DFT results

At the LDA level, La2Pt2Mg [#127] shows an elastic Debye temperature θD of 202.8 K.
According to r2SCAN, Ba4Sr2N3H3 [#12] has an elastic Debye temperature θD of 243.3 K.
At the MACE-MPA-0 (machine-learned potential) level, BiSnO2Br [#42] shows an elastic Debye temperature θD of 207.2 K.
At the SevenNet-0 (machine-learned potential) level, NaAlSnPbO6 [#146] shows an elastic Debye temperature θD of 424.7 K.
According to PET-MAD-S 1.6 (machine-learned potential), ZrW2O8 [#15] has an elastic Debye temperature θD of 409.7 K. Measurements on ZrW2O8 (P213) find a Debye temperature of 333 K (0 K, from elastic constants, resonant ultrasound).
According to PBEsol, MgSc2Hf [#123] has an elastic Debye temperature θD of 303.8 K.
At the HSE06 level, CdSiSbAs [#24] shows an elastic Debye temperature θD of 267.5 K.
At the HSE06 level, K4Pd2Te3Se [#8] shows an elastic Debye temperature θD of 142.1 K.